Computed values

[RPBE] GeSb2Te4, sheet, +2% uniaxial strain along a shortest lattice vector: calculated direct gap Eg,dir = 0.900 eV
[HSE06@PBE] InGaAlAs3 (Imm2), -0.5% uniaxial strain parallel to [010]: calculated direct gap Eg,dir = 0.947 eV
[revPBE] KScTi2O6 (P4/mmm): calculated direct gap Eg,dir = 2.022 eV
[HSE06@PBE] Na2PdC2 (P-3m1), at 5 GPa: calculated direct gap Eg,dir = 1.825 eV [observed: Na2PdC2 (P-3m1) at ambient pressure: smallest direct gap 2.09 eV (powder, diffuse reflectance)]
[PBE+D3(BJ)] palladium thiophosphate (P-3m1), +3% [1-100] uniaxial strain, lateral dimensions fixed: calculated direct gap Eg,dir = 1.580 eV
[PBE0] ordered InTe0.5S0.5 (Fmmm), +0.8% uniaxial strain parallel to [001]: calculated direct gap Eg,dir = 0.948 eV
[HSE06@PBE] ZrGe4SiN8 (R3m): calculated direct gap Eg,dir = 3.053 eV
[PBE0] Ti2SiGeN4O2 (P1): calculated direct gap Eg,dir = 4.583 eV